DFT results

SrAu5 (P6/mmm), neutral Au vacancy (8-fold site), 54-atom cell by r²SCAN → average nearest-neighbor outward relaxation at the defect site -0.082 Å, maximum host-atom displacement 0.089 Å
PtNiSi (I4̄m2) by GGA-PBEsol → DOS within ~0.2 eV of E_F 0.515 states/eV per atom, avg. Fermi velocity v_F 5.541 10⁵ m/s
GaAlNP(112̄0) (P3m1), slab thickness = 10.6 Å by HSE → calculated minimum direct band gap 1.223 eV
MnSeO₄ (Cmcm) by r²SCAN+rVV10 (remark: not the ground state) → maximum spin magnetic moment on a single atom 4.101 μB [measured: ordered moment 4.76 μB (α, NiSO4 type, for Mn, 5 K, neutron diffraction)]
TiRu₂Al (P4/mmm), neutral Ru monovacancy, supercell of 32 atoms by GGA-PBEsol (remark: doubtful) → DOS within ~0.4 eV of E_F 0.537 states/eV per atom
InGa₂Al₃Sb₆ (C2) by GGA-PBE → separation of the closest pair of atoms 2.690 Å
NbSnS2 (P63/mmc), N substituting for S, 1 in 16 by GGA-PBEsol (remark: doubtful) → DOS within ~0.4 eV of E_F 0.363 states/eV per atom
RbLuO2 (R-3m), neutral Lu vacancy, 28-atom cell by GGA-PBE → net magnetic moment of the simulation cell (spin only) 3 μB, maximum spin magnetic moment on a single atom 0.240 μB
zinc-blende InBi(110), slab thickness = 14.5 Å by r²SCAN → electron affinity χ 4.24 eV
AgBiOTe (P4/nmm) by GGA-PBEsol → modulus of rigidity (Hill average) 34.80 GPa, E_VRH 90.56 GPa, C11 127.9 GPa, C12 64.42 GPa, C13 52.96 GPa, C33 97.23 GPa
pyrite-type PdS2 (Pa-3) by HSEsol → calculated band gap 0.00 eV [measured: PdS2 (Pbca): band gap 0.7 eV]
sulvanite-type Cu₃TaS₄, Bi-for-S substitution, 1 out of 16 by LDA (remark: doubtful) → net magnetic moment of the simulation cell (spin only) 0.492 μB, maximum spin magnetic moment on a single atom 0.127 μB
ordered CdSe₀.₁₂₅S₀.₁₂₅Te₀.₇₅ (Cm) by PET-OMAD-S (machine-learned potential) → V/N 32.1 Å3/atom
hexagonal MoP(112̄0), slab thickness = 9.7 Å by r²SCAN → work function Φ 4.64 eV
ordered ZnSn₀.₅Ge₀.₅O₃ (R3), Sb-for-Ge substitution, 1 out of 4 by GGA-PBE → calculated maximum gap around the Fermi energy 0.873 eV, calculated E_gap (HOMO-LUMO) 0.000 eV
TaIrCo₂ (P4/mmm) by PET-OMat-S (machine-learned potential) → enthalpy of formation -0.40 eV per atom
Ba₂ZrSnO₆ (P4/mmm) by GGA-PBEsol → lattice parameter a 4.175 Å, c lattice constant 8.278 Å
Ga₃PAs₂ (P3m1), neutral P monovacancy, supercell of 24 atoms by GGA-PBE → average nearest-neighbor outward relaxation at the defect site -0.128 Å, maximum host-atom displacement 0.559 Å
ordered InP₀.₅Sb₀.₅(112̄0) (P3m1), slab thickness = 8.9 Å by WC → electron affinity χ 3.79 eV
H4NF (P63mc), (10-10) surface, 7.5 Å film by MACE-MPA-0 (machine-learned potential) → γ_surf 0.29 J/m2
YRu₃B₂ (P6/mmm), neutral Ru monovacancy, pure-element reservoirs, 36-atom supercell by MACE-MPA-0 (machine-learned potential) → E_form 2.19 eV
Pb₃S₂Se (P3̄m1), neutral Se monovacancy, pure-element reservoirs, 36-atom supercell by WC (remark: doubtful: it includes the strain energy of another functional's geometry) → E_form 2.15 eV
TaVC2 (R-3m), Pb substituting for Ta, 1 in 7 by GGA-PBEsol → energy of substitution 8.46 eV
InBP₂(112̄0) (P3m1), slab thickness = 5.5 Å by LDA (remark: doubtful: it includes the strain energy of another functional's geometry) → γ_surf 0.48 J/m2
ordered Sn₀.₅Ge₀.₁Si₀.₄ (Cm), neutral interstitial Li atom, pure-element reservoirs, 30-atom supercell by PET-OMAD-S (machine-learned potential) → E_form -0.34 eV
Al2SiO5 (Cmcm), (001) surface, 4.5 Å film by GGA-PBEsol → electron affinity χ 2.44 eV
Ga₅AlN₆(101̄0) (P31m), slab thickness = 9.6 Å by GGA-PBE → ionization energy 5.89 eV
YAlInN₃(112̄0) (P3m1), slab thickness = 9.7 Å by r²SCAN → γ_surf 1.59 J/m2
Cr3S4-type Co₃Se₄(001), slab thickness = 5.3 Å by SevenNet-0 (machine-learned potential) → γ_surf 0.52 J/m2
InI (Cmcm), sheet, 1 layer by GGA-PBEsol → ionization energy 4.92 eV
CsRbSnI6 (F-43m) by PBEsol+D3(BJ) → incompressibility 24 GPa
GeSiN₂O (P2₁), neutral O monovacancy, supercell of 30 atoms by GGA-PBEsol → average nearest-neighbor outward relaxation at the defect site -0.256 Å, maximum host-atom displacement 0.374 Å